Calculated properties

Formula	Space group	Case	Theory	Remark	Result	experimental value
HgWO4	C2/c	-	DFT (r2SCAN)	-	mean electronic relative permittivity 4.710; long-wavelength refractive index (mean over directions) 2.170	-
Cd₃Mg	I4/mmm, no. 139	-	hybrid DFT (HSE06)	-	calculated band gap 0.00 eV	Cd3Mg (DO_19, P63/mmc): band gap 0 eV (a metal, no gap)
Al₃GaIn₂Sb₆	P31m, no. 157	-	DFT (PBEsol)	-	volume 30.7 Å³/atom	-
Zn₂NaRbSb₂	P-3m1, no. 164	-	DFT (PBEsol)	-	lowest optical phonon at the zone centre (negative if imaginary) 39.45 cm⁻¹	-
CoRhBaSb₂	I-4m2, no. 119	-	DFT (r2SCAN)	-	calculated band gap 0.00 eV	-
Pb5S4Se	C2/m	-	PET-OMat-S (machine-learned potential)	-	shear modulus (Hill average) 25.49 GPa; Young's modulus (Hill average) 65.20 GPa; Poisson's ratio (Hill average) 0.279; longitudinal speed of sound in a polycrystal 3.336 km/s; transverse speed of sound in a polycrystal 1.848 km/s; elastic Debye temperature 202.7 K	-
Cd7S2Se2Te3	R3m	-	PET-OMat-S (machine-learned potential)	-	volume 31.4 Å³/atom	-
InTlS	P3m1, no. 156	-	hybrid DFT (HSE06)	-	calculated band gap 0.00 eV	-
MgAlIn2	F222	-	r²SCAN+rVV10+SOC	-	volume 21.6 Å³/atom	-
Ga₃La₂Sr	P4/mmm, no. 123	-	PBEsol+SOC	-	calculated band gap 0.00 eV	-
Sn₃Ga₃Au₂CuZr₃	P-1, no. 2	-1% biaxial strain parallel to (010)	HISS	-	calculated band gap 0.00 eV	-
PtRhCu2	Cmmm	on the lattice of PtAgCu2	OFR2	-	magnetic moment 0.08 μB/atom	-
Ca2Pt2Sn	Immm	-	hybrid DFT (HSE06)	-	calculated band gap 0.00 eV	-
NaO	Immm, no. 71	-	BLYP	-	volume 14.1 Å³/atom	NaO (P-62m): volume 12.48 Å³/atom (diffraction)
In₂Mg₆C	P4/mmm, no. 123	-	DFT (r2SCAN)	-	density 3.603 g/cm³; mean distance to the nearest neighbour 2.573 Å; lattice constant a 4.450 Å; lattice constant c 9.017 Å; mean distance from the C site to its 6 nearest neighbours 2.211 Å	-
Al₂ZnCuAu₂Hf₂	P-4m2, no. 115	-	HSE12	-	volume 16.8 Å³/atom	-
Mg5SSe4	Immm	-	HISS	-	calculated band gap 3.19 eV	-
CoCa₄	Pm-3m, no. 221	-	PET-OMat-S (machine-learned potential)	-	longitudinal speed of sound in a polycrystal 4.622 km/s; transverse speed of sound in a polycrystal 2.682 km/s; elastic Debye temperature 273.9 K	-
TiHfS₄	C2/c, no. 15	same cell size and shape as HfZrS₄	r²SCAN+rVV10	-	lowest optical phonon at the zone centre (negative if imaginary) 35.91 cm⁻¹	-
PdV₅	Cmmm, no. 65	at 1.5 GPa	hybrid DFT (HSE06)	without LO-TO splitting	highest zone-center phonon 308 cm-1	-
SnCa₂F₈	C2/m, no. 12	shear strain of +1.5% between the [010] and [001] directions	r²SCAN+D3(BJ)	-	mean electronic relative permittivity 2.166; long-wavelength refractive index (mean over directions) 1.472	-
Nb₃Ta₂HfN₆	P-6m2, no. 187	-	hybrid DFT (HSE06)	-	formation energy -1.31 eV/atom	-
HfK₂Cl₂I₄	C2/m, no. 12	-1.2% strain applied along the [001] axis	DFT (r2SCAN)	-	volume 37.5 Å³/atom	-
In4PAs3	I-42m	-	WC	-	volume 27.8 Å³/atom	-